Computed values

[HSEsol] Li1 Sb3 Si2 (#44): volume per atom = 27 Å³/atom
[r²SCAN] EuSbSiO6 (P312): volume per atom = 12 Å³/atom
[r²SCAN] Co1 Fe1 Sc1 (#74): volume per atom = 14 Å³/atom
[r²SCAN] Be1 F3 Rb1 (#19): volume per atom = 16 Å³/atom
[r²SCAN] C2 Cd4 Ti3 (#166), spin-paired calculation: volume per atom = 16 Å³/atom
[GGA-PBE] Ge2 S1 Te1 (#8): volume per atom = 25 Å³/atom
[r²SCAN+U] Fe1 Li1 Mn1 O3 (#9): volume per atom = 12 Å³/atom
[r²SCAN] Cs4 La1 P4 Ta1 (#23): volume per atom = 40 Å³/atom
[r²SCAN+rVV10] F4 V1 (#53): volume per atom = 12 Å³/atom; vs experiment: F4 V1 (P21/c): volume = 12.83 Å³/atom (diffraction)
[HSE] Ca1 Cl3 Tl1 (#221): volume per atom = 31 Å³/atom
[r²SCAN+rVV10] PdF4 (Cmce): volume per atom = 12 Å³/atom; vs experiment: PdF4 (Fdd2): volume = 12.57 Å³/atom (diffraction)
[r²SCAN] Cl4 Pt1 Tl2 (#123): volume per atom = 31 Å³/atom